Calculated properties

At the diffusion Monte Carlo on cohesion (with LDA's fixed nodes) level, SiNF (#29) shows an atomisation energy per atom calculated with diffusion QMC of 5.68 eV atom⁻¹.
According to DFT-r2SCAN, VCrAl (P3m1) has a crystallographic density Dx of 5.05 g/cc, a cohesive energy of 4.09 eV atom⁻¹ and a density of states at the Fermi level of 0.74 per eV per atom.
According to r2SCAN+U+rVV10, Cr2SnO5 (#15) has a crystallographic density Dx of 5.99 g/cc and a decomposition energy (negative if stable) of 14 meV per atom.
At the DFT-r2SCAN level, W5AuBi (#156) shows a crystallographic density Dx of 16.79 g/cc, a decomposition energy (negative if stable) of 45 meV per atom and a density of states at the Fermi level of 0.43 per eV per atom.
At the DFT-r2SCAN level, Si2O3Se (#46) shows a formation enthalpy of -2.3 eV atom⁻¹.
At the r2SCAN+rVV10 level, CuNi4Se5 (Pmma) shows a largest local moment of 1.10 μ_B, a saturation magnetization of 0.00 T and a magnitude of the spin polarization at the Fermi level of 0.00 %.
According to DFT-r2SCAN, Ca4O3 (#123) has a formation enthalpy of -2.6 eV atom⁻¹.
At the DFT-r2SCAN level, BaIn2RuO6 (C2/m) shows a calculated direct band gap of 0.38 eV.
At the r2SCAN+rVV10 level, CsCe(BO3)(CO3) (Cc) shows a bulk elastic modulus of 60 GPa.
According to optB86b-vdW, BiAlO3 (#62) has a crystallographic density Dx of 8.61 g/cc and a decomposition energy (negative if stable) of 23 meV per atom. As measured, BiAlO3 (perovskite, R3c) has a density of 8.201 g/cm³ (from unit-cell volume).
According to r2SCAN+U, T′-La-438 has a volume of 14 Å3/atom. Measurements on it find a volume of 13.72 Å³/atom (diffraction).
At the DFT-r2SCAN level, PdRu2O4 (#31) shows a volume of 12 Å3/atom.